Simulation summary

Q: What does N12 give for the Ge_{Sn} defect in stannite copper cobalt tin selenide (site fraction 1/4)?
A: The total spin moment ms of the cell is 0.000 μ_B and the largest single-site spin moment (m_max) is 1.842 μ_B.

Task: estimate the HSE06 hybrid DFT result for the (001) surface of NbPtGe (space group Pnma) (7.5 Å film).
Answer: calculated band gap 0.00 eV
In the lab, bulk NbPtGe (Pnma) shows a band gap of 0 eV (metallic, no gap).